optB86b-vdW run on monoclinic Ca4GdO10B3 (Cm) finished: unit-cell parameter a = 8.073 Å, length of lattice vector b = 16.017 Å, lattice constant c = 3.544 Å, angle β between lattice vectors a and c = 101.17 degrees; vs expt.: a = 8.105, b = 16.032, c = 3.56 Å (295 K, powder XRD, on the paper's own axes)
r²SCANh run on hcp Mg finished: unit-cell parameter a = 3.200 Å, lattice constant c = 5.087 Å; vs expt.: a = 3.209, c = 5.211 Å (hcp)